Computed values

Crystal	Symmetry	System	Theory	Remark	Result	experiment
Zr4O6(OH)4·H2O	#15	-	r2SCAN meta-GGA	-	formation enthalpy -2.54 eV atom⁻¹	-
Be3BN3	#160	(10-11)-oriented surface	r2SCAN meta-GGA	-	specific surface energy 1.23 J/m2	-
AgScZr2Te6	#162	(0001)-oriented surface	the study of adsorption in HSE06+D4 (starting from r2SCAN's structures)	at this coverage	energy of adsorption of hydrogen from D4-corrected HSE06 1.08 eV; HSE06+D4 adsorption energy difference ΔE_H* − ΔE_CO* 1.74 eV	-
InAlP2	#122	-	HSE06+D3	-	calculated direct band gap 2.29 eV; bandgap calculated with spin–orbit coupling (SOC) 2.27 eV; mass density 3.83 g/cm^3; formation energy ΔE_cp relative to the most competing phases -2 meV/atom	Al0.5In0.5P (alloy, F-43m): smallest direct gap 2.69 eV (film, 5 K)